PBEsol predicts that BaMnO3 (P63mc) (+0.75% biaxial strain in the (0001) plane) has an a of 5.683 Å, a unit-cell parameter c of 4.862 Å, a calculated density of 5.868 g/cc, an average nearest-neighbour interatomic distance of 2.085 Å, a shortest Ba–neighbor distance in the first coordination shell of 2.839 Å and a largest Ba–ligand distance in the first coordination shell of 3.590 Å. Experimentally, unstrained BaMnO3 (P63mc) has a = 5.7, c = 4.816 Å (powder X-ray diffraction). Experimentally, unstrained BaMnO3 (α, BaNiO3 type, P63mc) has a density of 6.06 g/cm³ (pycnometry).
PBEsol predicts that rhombohedral Na2TaNbO6 (R-3) has an a of 5.496 Å, a unit-cell parameter c of 13.59 Å, a calculated density of 5.825 g/cc and an average nearest-neighbour interatomic distance of 2.063 Å.